First-principles data

Formula & Space group & System & Theory & Remark & Result & measured \\
\hline
cubic perovskite barium zirconate & - & - & MACE-MPA-0 (machine-learned potential) & - & volume per atom 15.4 Å^3/atom & volume = 14.73 Å³/atom (diffraction) \\
Mo1 S1 Se3 W1 & Pmn2$_{1}$ & freestanding sheet, number of layers: 3 & PBE+D3(BJ) & doubtful & electron affinity 3.67 eV & - \\